DFT results

r2SCAN+rVV10 gives GeAs2S5 (space group Cc) (no spin) a calculated band-gap energy of 1.94 eV.
DFT-HSE06 predicts that Al2IrO6 (space group #162) has a calculated band-gap energy of 1.63 eV.
DFT-r2SCAN gives CrTaO4 (space group Pmmm) a calculated band-gap energy of 0.00 eV. When CrTaO4 (alloy, P42/mnm) is measured, the band gap is 2.82 eV (UV-vis diffuse reflectance).
HSE06+D3 gives CHBNF3 (space group #62) a calculated band-gap energy of 9.15 eV.